DFT results

PBE+D3 run on CaIn2Si2 (P4mm) (remark: doubtful) finished: average DOS within approximately ±0.2 eV of the Fermi level = 0.152 states/eV per atom
DFT-PBEsol run on SnSi3 (R3m), on the lattice of GeSi3 finished: average DOS within approximately ±0.2 eV of the Fermi level = 0.090 states/eV per atom
DFT-PBE run on TaNbSe5 (Pm) finished: heat of formation = -0.40 eV per atom
DFT-PBE run on Ca2ZrHfO6 (I4/m) finished: conduction-band effective mass = 0.86 m0
SevenNet-l3i5 (machine-learned potential) run on Ti7NiSi8 (Pm), under biaxial strain of +1.2% in the (001) plane finished: V/N = 14.8 Å³/atom
PET-OMat-S (machine-learned potential) run on Sb2SeTe2, free-standing 2D crystal, under an in-plane biaxial strain of +1.5% finished: strain-induced change in total energy = 3.049 meV per atom, mean in-plane stress (σxx + σyy)/2 (negative in compression) = 1.003 N/m
DFT-r2SCAN run on Hf2Nb2CrN5 (I4/mmm), under biaxial strain of -2.4% in the (001) plane finished: calculated energy gap = 0.00 eV
DFT-HSE06 run on Na4FeO3 (Cc), FM spin arrangement finished: calculated energy gap = 1.91 eV
DFT-PBEsol run on Ba4Cu2P3Cl3 (C2/m) finished: conduction-band effective mass = 0.42 m0
DFT-PBE run on double perovskite Ba2YNbO6, +1% (111) biaxial strain, out-of-plane dimension fixed finished: mean distance to the closest neighbouring atom = 2.240 angstrom, distance from niobium to the closest atom in its first coordination shell = 2.017 angstrom, longest Nb bond length in the first coordination shell = 2.017 angstrom
DFT-PBEsol run on SiRu (R-3m) finished: heat of formation = -0.46 eV per atom [measured: SiRu (phase not stated): formation enthalpy -67 kJ/mol, or -0.347 eV/atom (298 K)]
DFT-PBEsol run on TaCoCu (Cmcm) finished: longest Cu bond length in the first coordination shell = 2.403 angstrom
DFT-PBEsol run on Y2Al5BN8 (P3m1) finished: calculated energy gap = 1.54 eV
SevenNet-0 (machine-learned potential) run on TaSi3Ge4 (P-43m) finished: wavenumber of the lowest-lying optical phonon at the Brillouin zone centre (negative if imaginary) = 33.26 1/cm
WC run on IrRhCo2 (Cm), ε_[010] = -1%, uniaxial finished: magnetic moment per atom = 0.58 μ_B/atom
DFT-PBE run on NbTa2O6 (P-3m1), under biaxial strain of +1.2% in the (0001) plane (remark: without LO-TO splitting) finished: ω_max(Γ) = 588 1/cm
DFT-PBEsol run on beta-Ge3N4 finished: static dielectric constant = 10.2 [measured: Ge3N4 (phase not stated): static permittivity 6.5 (film)]
DFT (LDA) run on FeCoB (Ima2) finished: spin polarization near the Fermi level = -29.33 %, maximum local spin moment = 1.733 Bohr magnetons
DFT-PBEsol run on RuPd2NiGe2 (P-4m2), -0.5% biaxial strain in the (001) plane finished: εzz (z normal to the (001) plane) = 0.547 %
MACE-MPA-0 (machine-learned potential) run on Si3GeO8 (Cmmm) finished: G_Hill = 182.6 GPa, Young's modulus E in the Hill approximation = 444.2 GPa, VRH Poisson's ratio = 0.216, longitudinal sound velocity vl (polycrystalline) = 10.42 km/s, transverse sound velocity vt of the polycrystalline aggregate = 6.271 km/s, θD^el = 1012 K
rev-vdW-DF2 run on GeBr4 (P21/c), +4.5% biaxial strain in the (001) plane, other dimensions held finished: strain-induced change in total energy = 5.586 meV per atom, average in-plane stress (tensile positive) = 0.490 GPa
DFT-PBEsol run on InAl2GaO6 (R3) finished: V/N = 9.8 Å³/atom
DFT-PBE run on cubic AlP finished: V/N = 20.9 Å³/atom
PW91+U run on MnCr2S4 (C2/m), ε_[010] = +2.4%, uniaxial finished: magnetic moment per atom = 0.14 μ_B/atom [measured: MnCr2S4 (Fd-3m): net moment 0.176 μB/atom (roughly, in a non-collinear structure of the Yafet–Kittel type, at 1.8 K, by SQUID magnetometry, on a single crystal)]
GLLB-SC run on HfO2 (P42/nmc) finished: calculated energy gap = 7.82 eV [measured: HfO2 (phase not stated): band gap 5.65 eV (indirect)]
DFT-r2SCAN run on SbVNbO6 (P-1) finished: maximum local spin moment = 1.020 Bohr magnetons
DFT-HSE06 run on orthorhombic InS finished: calculated energy gap = 1.53 eV [measured: band gap 2.07 eV (β, orthorhombic, indirect)]
PET-MAD-S 1.6 (machine-learned potential) run on Al7CCl12 (R-3) finished: wavenumber of the lowest-lying optical phonon at the Brillouin zone centre (negative if imaginary) = -466.6 1/cm
DFT-r2SCAN run on W3Ge2Si4 (Cm), +2.25% biaxial strain in the (100) plane (remark: doubtful) finished: average DOS within approximately ±0.2 eV of the Fermi level = 0.108 states/eV per atom
PET-MAD-S 1.6 (machine-learned potential) run on ZrSiGe2 (P3m1) finished: V/N = 25.3 Å³/atom
DFT (LDA) run on YScTa2O8 (P2), +1.5% uniaxial strain along [100] (remark: doubtful) finished: harmonic mean of the directional hole effective masses = 1.911 m0
MACE-MPA-0 (machine-learned potential) run on Hf2Nb (P-3m1), at 2 GPa finished: V/N = 20.8 Å³/atom